Calculated properties

| Compound | Space group | Case | Method | Remark | Result | experimental value |
|---|---|---|---|---|---|---|
| Cr2NiPtN | P4/mmm | - | BEEF-vdW | - | density of states within about 0.4 eV of the Fermi level 1.042 states/eV per atom; spin polarisation near the Fermi level 25.09 %; largest spin moment on one atom 1.876 μB | - |
| SrCaY4Ag4Au2 | Imm2 | - | r2SCAN+SOC | - | density of states within about 0.4 eV of the Fermi level 0.621 states/eV per atom; energy of mixing from CaY2Ag2Au and SrY2Ag2Au in the I4mm structure 3.958 meV/atom | - |
| Ta2CrMn2Co | C2/m | - | vdW-DF-cx | - | density of states within about 0.4 eV of the Fermi level 1.259 states/eV per atom | - |
| In3N2P | P3m1 | +3% uniaxial strain along [11-20], other dimensions held | LDA | - | density of states within about 0.4 eV of the Fermi level 0.075 states/eV per atom | - |
| CeCoGe3 (cerium cobalt germanide) | Fmm2, #42 | - | r2SCAN+rVV10 | - | density of states within about 0.4 eV of the Fermi level 1.715 states/eV per atom | - |
| InGaAl2Sb4 (indium gallium aluminum antimonide) | C2/m, #12 | - | HSE | - | density of states within about 0.4 eV of the Fermi level 0.475 states/eV per atom | - |
| Ti5MoAl2C4 | P-3m1 | - | AM05 | - | density of states within about 0.4 eV of the Fermi level 0.349 states/eV per atom | - |
| Ta5W intermetallic | P2/m, #10 | - | optB88-vdW | - | density of states within about 0.4 eV of the Fermi level 1.150 states/eV per atom | - |
| Ta4Nb4MnFe intermetallic | Cmmm, #65 | - | r2SCAN+rVV10 | - | density of states within about 0.4 eV of the Fermi level 0.756 states/eV per atom | - |
| ScRu2Si2 | I4/mmm | - | LDA | - | density of states within about 0.4 eV of the Fermi level 0.508 states/eV per atom | - |
| MoV4 intermetallic | P-1, #2 | - | HSE12s | - | density of states within about 0.4 eV of the Fermi level 0.877 states/eV per atom | - |
| TaW4 intermetallic | P-1, #2 | - | GGA-PBEsol | - | density of states within about 0.4 eV of the Fermi level 0.396 states/eV per atom; highest zone-centre vibration of the computed cell 227.1 cm⁻¹ | - |
| Sn2GePb9 | P3m1, #156 | - | GGA-PBEsol | - | density of states within about 0.4 eV of the Fermi level 0.368 states/eV per atom | - |
| η-Mn3N2 | - | -2.4% uniaxial strain along [001], other dimensions held | GGA-PBEsol | - | density of states within about 0.4 eV of the Fermi level 0.660 states/eV per atom; highest zone-centre vibration of the computed cell 675.4 cm⁻¹; largest spin moment on one atom 2.353 μB | unstrained Mn3N2 (I4/mmm): ordered moment = 3.4 μB (for Mn, 11 K, neutron powder diffraction) |
| W4Nb intermetallic | P-1, #2 | - | GGA-PBEsol | - | density of states within about 0.4 eV of the Fermi level 0.421 states/eV per atom; highest zone-centre vibration of the computed cell 277.3 cm⁻¹ | - |
| CrAu5 intermetallic | Cmmm, #65 | -1.5% biaxial strain in the (001) plane | r2SCAN-L | - | density of states within about 0.4 eV of the Fermi level 0.352 states/eV per atom; largest spin moment on one atom 3.800 μB | - |
| LaTaNbRu3 | I4/mmm | - | LDA | - | density of states within about 0.4 eV of the Fermi level 0.658 states/eV per atom | - |
| Co2AgAl intermetallic | Fmmm, #69 | - | GGA-PBEsol | doubtful: it relaxed to a cell whose proportions differ from the given one's by over 8% | density of states within about 0.4 eV of the Fermi level 1.282 states/eV per atom; spin polarisation near the Fermi level -71.20 %; highest zone-centre vibration of the computed cell 323.1 cm⁻¹; largest spin moment on one atom 1.144 μB | - |
| Ag3ZnMg2Sr2Si4 | Cm, #8 | - | HSE | - | density of states within about 0.4 eV of the Fermi level 0.323 states/eV per atom | - |
| Cr4Te3Se5 | R3 | - | r²SCAN | - | density of states within about 0.4 eV of the Fermi level 0.557 states/eV per atom; spin polarisation near the Fermi level 10.65 %; highest zone-centre vibration of the computed cell 247.3 cm⁻¹; largest spin moment on one atom 3.139 μB; energy of mixing from CrSe2 and CrTe2 in the Pa-3 structure 21.50 meV/atom | - |
| Cd2PdPtH8 (cadmium palladium platinum hydride) | C2/m, #12 | - | HSE12+SOC | - | density of states within about 0.4 eV of the Fermi level 0.041 states/eV per atom | - |
| TiN (titanium nitride) | Cmcm, #63 | on the lattice of MoN | r2SCAN+SOC | - | density of states within about 0.4 eV of the Fermi level 0.595 states/eV per atom | - |
| Co5Ti intermetallic | Amm2, #38 | - | BLYP | - | density of states within about 0.4 eV of the Fermi level 1.236 states/eV per atom; spin polarisation near the Fermi level -37.94 %; largest spin moment on one atom 1.153 μB | - |
| Pb2Cd2PSb3 | C2, #5 | - | GGA-PBEsol | - | density of states within about 0.4 eV of the Fermi level 0.182 states/eV per atom; highest zone-centre vibration of the computed cell 282.4 cm⁻¹ | - |